* CsSnH2Br (Cm): hybrid DFT (HSE06) incompressibility 9 GPa
* Pt$_2$Hf$_2$Ca (I4/mmm): hybrid DFT (HSE06) volume per atom 22.7 Å³ per atom
* AlLaGe (I4$_1$md): PET-OMAD-S (machine-learned potential) c$_{44}$ 45.89 GPa, Poisson's ratio ν$_H$ in the Hill approximation 0.265, longitudinal sound velocity v$_l$ (polycrystalline) 4.713 km/s, v$_t$ (polycrystal) 2.667 km/s, θ$_D$ from elastic constants 310.9 K; vs experiment: Debye temperature 436 K (LaPtSi-type tetragonal, calorimetric, heat capacity)
* LuRb$_3$Cl$_6$ (R$\bar{3}$): hybrid DFT (HSE06) wavenumber of the lowest-lying optical phonon at the Brillouin zone centre (negative if imaginary) 46.44 cm^-1
* Sc$_2$C (P$\bar{3}$m1), -1% equibiaxial strain in (0001): WC wavenumber of the lowest-lying optical phonon at the Brillouin zone centre (negative if imaginary) 211.7 cm^-1
* Hg$_3$Pt$_2$Sr (P6/mmm): hybrid DFT (HSE06) mean density of states in a window of roughly ±0.2 eV centred on E$_F$ 0.355 states/eV per atom, Hill-averaged shear modulus G$_H$ 28.31 GPa, Young's modulus (Voigt–Reuss–Hill average) 76.53 GPa, c$_{11}$ 102.6 GPa, c$_{12}$ 59.03 GPa, c$_{13}$ 81.09 GPa
* LaGe$_2$ (I4$_1$/amd), with the lattice vectors of LaSi$_2$: PET-MAD-S 1.6 (machine-learned potential) (remark: without LO-TO splitting) highest phonon wavenumber at q = 0 (without LO–TO splitting) 269 cm^-1
* ordered Sn$_{0.5}$Si$_{0.5}$O$_2$ (P2/c): DFT (r2SCAN) wavenumber of the lowest-lying optical phonon at the Brillouin zone centre (negative if imaginary) 160.1 cm^-1, lattice thermal conductivity at 300 K, averaged over x, y and z 20.94 W m-1 K-1, lattice thermal conductivity (κ$_{xx}$ + κ$_{yy}$ + κ$_{zz}$)/3 at 300 K with one isotope per element 21.65 W m-1 K-1
* AlGaZn$_3$Se$_6$ (R3m): DFT (r2SCAN) enthalpy of formation -0.77 eV atom⁻¹
* Au$_4$MnTi (C2/m): DFT (r2SCAN) wavenumber of the lowest-lying optical phonon at the Brillouin zone centre (negative if imaginary) 63.32 cm^-1
* Al$_2$BaSe$_2$Te$_2$ (Cccm), [100] axis strained uniaxially by +2%: hybrid DFT (HSE06) computed E$_g$^dir 3.362 eV
* SnTiO$_4$ (I$\bar{4}$m2): rigid-ion Morse (force field) volume per atom 12.3 Å³ per atom
* Cu$_2$SrO$_2$ (I4$_1$/amd): TM enthalpy of formation -1.37 eV atom⁻¹
* ScGeSbTe$_4$ (R3m), -1.5% equibiaxial strain in (0001): rVV10 volume per atom 30.9 Å³ per atom
* ordered In$_{0.25}$Ga$_{0.75}$Sb (P3m1): HSE12 computed E$_{gap}$ 0.52 eV; vs experiment: In0.25Ga0.75Sb (alloy, F-43m): band gap 0.5 eV (polycrystal, 300 K, electrical and optical)
* Cd3ZnSe4 (R3m): Stillinger-Weber (force field) wavenumber of the lowest-lying optical phonon at the Brillouin zone centre (negative if imaginary) 46.02 cm^-1